DFT results

In the lab, AlN (F-43m) shows a highest zone-centre phonon of 646 cm⁻¹ (film, infrared spectroscopic ellipsometry).
Q: What does DFT-PBE give for wurtzite AlN in P63mc (on the lattice of GaN) (remark: without LO-TO splitting)?
A: The highest phonon wavenumber at q = 0 (without LO–TO splitting) is 632 1/cm.